{"formula": "MgIn2SnAs4", "sg": "I-42m", "case": "+0.5% biaxial strain in the (001) plane", "xc": "HSE06", "remark": "without LO-TO splitting", "highest-frequency Γ mode without LO–TO splitting [cm⁻¹]": 285}
{"formula": "post-perovskite magnesium metasilicate", "case": "+3.38% shear, axes [010] and [100]", "xc": "PET-OMat-S (machine-learned potential)", "remark": "without LO-TO splitting", "highest-frequency Γ mode without LO–TO splitting [cm⁻¹]": 787, "experiment": "unstrained MgSiO3 (R-3): highest zone-centre phonon = 802 cm⁻¹ (powder, 293 K, Raman spectroscopy)"}
{"formula": "C3IN", "sg": "P21/m", "case": "under 1.5 GPa pressure", "xc": "LDA+SOC", "remark": "without LO-TO splitting", "highest-frequency Γ mode without LO–TO splitting [cm⁻¹]": 2258}
{"formula": "Hg2Zn4S5Se", "sg": "R3m", "case": "biaxial ε_∥ = +1%, (0001) plane", "xc": "PET-OMat-S (machine-learned potential)", "remark": "without LO-TO splitting", "highest-frequency Γ mode without LO–TO splitting [cm⁻¹]": 315}
{"formula": "Ga3AlN2Sb2", "sg": "Cm", "xc": "PET-OMAD-S (machine-learned potential)", "remark": "without LO-TO splitting", "highest-frequency Γ mode without LO–TO splitting [cm⁻¹]": 893}
{"formula": "LaPdAuZn", "sg": "R3m", "xc": "PBEsol", "remark": "without LO-TO splitting", "highest-frequency Γ mode without LO–TO splitting [cm⁻¹]": 186}
{"formula": "GaVO4 (gallium vanadate)", "sg": "I-4", "case": "under 2 GPa pressure", "xc": "PBEsol", "remark": "without LO-TO splitting", "highest-frequency Γ mode without LO–TO splitting [cm⁻¹]": 928}
{"formula": "Cr2Ni", "sg": "Fmmm", "xc": "AM05", "remark": "without LO-TO splitting", "highest-frequency Γ mode without LO–TO splitting [cm⁻¹]": 338}